Computed values

We ran PBEsol on W₂Au (space group I4/mmm, #139) and found that its density of states within about 0.2 eV of the Fermi energy is 0.681 states/eV per atom and its average Fermi velocity is 5.308 10⁵ m/s. When carbon disulfide (space group P4₂/mnm, #136) (at 4 GPa) is calculated with rVV10, the volume per atom is 20.2 A^3/atom. When HoLa₂O₄Cl (space group P4/mmm, #123) is calculated with Hartree-Fock, the calculated band gap Eg is 10.49 eV. We ran r²SCAN+SOC on TiW₂Al₂ (space group P4/mbm, #127) and found that its volume per atom is 15.4 A^3/atom. We ran MACE-MPA-0 (machine-learned potential) on TiWN₂ (space group P3m1, #156) (+1.6% strain along [11̄00], no Poisson relaxation) (remark: doubtful: it relaxed to a cell whose proportions differ from the given one's by over 8%) and found that its total energy per atom referenced to zero strain is 2.106 meV/atom and its tension-positive uniaxial stress is 3.482 GPa. When TlCdCrF6 (space group P312) is calculated with rSCAN (remark: doubtful: it includes the strain energy of another functional's geometry), the E_form is -2.62 eV atom⁻¹. We ran MS2 on Ba₂MnTeO₆ (space group Fm3̄m, #225) and found that its largest single-site spin moment (m_max) is 4.463 Bohr magnetons. In experiments on it, the ordered moment is 4.34 μB (for Mn, 2.1 K, neutron powder diffraction). When Y3AsS (space group P21/m) is calculated with PBEsol, the volume per atom is 24.0 A^3/atom.